DFT results

Within DFT-PBE, Y5VCu5 [Cmcm] is found to have a volume of 21.3 Å³ per atom.
Within rev-vdW-DF2, boron monophosphide [P63/mmc] (3 GPa) is found to have a volume of 14.7 Å³ per atom. Measurements on BP (F-43m) at ambient pressure find a volume of 11.68 Å³/atom (diffraction).
LaYSc2O6 [I-42m] was studied in DFT-PBEsol, where its volume equals 12.6 Å³ per atom.
Within DFT-PBEsol, alpha-lithium metagallate ([0001] axis strained uniaxially by -0.5%) is found to have a volume of 8.8 Å³ per atom. Experimentally, unstrained LiGaO2 (Pna21) has a volume of 10.75 Å³/atom (diffraction).
TaWSe4 [P-6m2] ([11-20] axis strained uniaxially by +1%) was studied in PBE+D3(BJ), where its volume equals 20.7 Å³ per atom.
Within DFT-PBE, hcp elemental tantalum is found to have a volume of 18.7 Å³ per atom. Experimentally, Ta (P-421m) has a volume of 18.44 Å³/atom (295 K, diffraction).
NiGa2O4 [R3m] (+1.5% uniaxial strain along [0001]) was studied in DFT-PBE, where its volume equals 10.7 Å³ per atom.
Ga2SeS [P-6m2] (at 3 GPa) was studied in r2SCAN+rVV10, where its volume equals 21.5 Å³ per atom.
Within MACE-MPA-0 (machine-learned potential), MgZn4O5 [I-4m2] (+2% biaxial strain in the (110) plane) is found to have a volume of 12.5 Å³ per atom.
tellurium(II) chloride [P42/mnm] was studied in DFT (LDA), where its volume equals 34.6 Å³ per atom.
Hf2CN [R-3m] (+0.5% biaxial strain in the (0001) plane) was studied in DFT-PBEsol, where its volume equals 11.9 Å³ per atom.
beta-tritin tetranitride [P63/m] (relaxed from P63/m) was studied in MACE-MPA-0 (machine-learned potential), where its volume equals 17.1 Å³ per atom.